DFT results

With EAM (force field), we obtain for NiCuAl (P3m1, No. 156) (+3.6% equibiaxial strain in (101̄0)) a volume of 13.6 Å3/atom.

With DFT-PBE, we obtain for TaNbP₂ (Imm2, No. 44) (-0.5% [010] uniaxial strain) a volume of 15.9 Å3/atom.

Calculations on CdZn₄Te₅ (I4̄m2, No. 119) (+1% [001] uniaxial strain) with bond-order (force field) yield a volume of 28.6 Å3/atom.

Calculations on marcasite FeS2 (Pnnm) (+1% biaxial strain in the (001) plane) with PET-MAD-S 1.6 (machine-learned potential) yield a volume of 13.7 Å3/atom. In experiments on unstrained FeS2 (Pnnm), the volume is 13.61 Å³/atom (diffraction).